crystal; space group; case; method; remark; incompressibility [GPa]; experiment
barium gold rhodium phosphide BaAuRhP₂; I4̄m2, #119; -; r2SCAN; -; 70; -
hafnium antimonide HfSb; P2₁3, #198; -; r2SCAN; -; 118; -
TiZnPt10P2; I4/mmm; -; PET-MAD-S 1.6 (machine-learned potential); -; 205; -
Y-Co compound YCo; Cmcm, #63; -; r2SCAN; -; 77; -
Ni-Fe compound Ni₃Fe; I4/mmm, #139; -; PET-OMat-S (machine-learned potential); -; 169; -
In₅N₂Sb₃; Imm2, #44; -; PET-OMAD-S (machine-learned potential); -; 61; -
ordered Hf₀.₂₅Zr₀.₇₅O₂; R3̄m, #166; -; MACE-MPA-0 (machine-learned potential); -; 235; -
Au-Bi compound Au₃Bi; Pmmn, #59; -; r2SCAN; -; 94; -
Ga₂AlB₂Sb₅; R3m, #160; -; PET-MAD-S 1.6 (machine-learned potential); -; 63; -
Nb-W-Mo compound NbW₅Mo₂; P4₂/mmc, #131; -; PBEsol; -; 296; -
W-Pd-Ga compound WPd₆Ga; P4/mmm, #123; -; MACE-MPA-0 (machine-learned potential); -; 181; -
Ag2SrO2; P-3m1; -; BLYP; -; 73; -
barium calcium selenide Ba₂CaSe₃; P3̄m1, #164; -; r2SCAN; -; 42; -
lanthanum zinc silicide La₃Zn₄Si₂; P6̄2m, #189; -; r2SCAN; -; 67; -
BaSrCa2As2O; I4mm; -; r2SCAN; -; 52; -
Li2Pb2Se3; C2/m; -; optB88-vdW; -; 26; -
Sc-Pt-Cd compound ScPt₂Cd; P4/mmm, #123; -; r2SCAN; -; 156; -
Pu-Cd compound PuCd₃; Pm3̄m, #221; -; LDA; not the ground state; 64; -
Cd5ZnSTe5; Pmm2; -; PET-OMat-S (machine-learned potential); -; 38; -
AlB2-type WB₂; -; -; r2SCAN; -; 336; WB2 (P63/mmc): bulk modulus 349 GPa (powder, ultrasonic)
Ti-Mo-Cu compound Ti₂MoCu; Fm3̄m, #225; -; PET-OMat-S (machine-learned potential); -; 144; -
Mg₃Zn₃Se₄Te₂; P3m1, #156; on the lattice of Mg3Cd3Se4Te2; PET-OMAD-S+D3(BJ) (machine-learned potential); -; 32; -
Sc₂SbS; R3̄m, #166; on the lattice of Sc2BiS; SevenNet-l3i5 (machine-learned potential); -; 80; -
Ni-Cu compound NiCu₆; C2/m, #12; -; MACE-MPA-0 (machine-learned potential); -; 138; -
Ti-Ni-Bi compound Ti₆NiBi₂; P6̄2m, #189; -; r2SCAN; -; 115; -
Rb3CoH6; Fm-3m; -; HSE06; -; 25; -
hafnium aluminum nitride HfAlN; P4/nmm, #129; -; HSE06; -; 137; -
K2UF6; P-62m; -; r2SCAN; -; 53; -
Cd3P2O8; P-1; -; HSE06; -; 62; -
Mn-Ni-Ga compound MnNi₂Ga₃; P4/mmm, #123; -; PBEsol; not the ground state; 167; -
magnesium iron oxide MgFeO₂; P4/mmm, #123; -; MACE-MPA-0 (machine-learned potential); -; 129; -
Hf₂GeAs₃; P4̄m2, #115; -; PET-MAD-S 1.6 (machine-learned potential); -; 102; -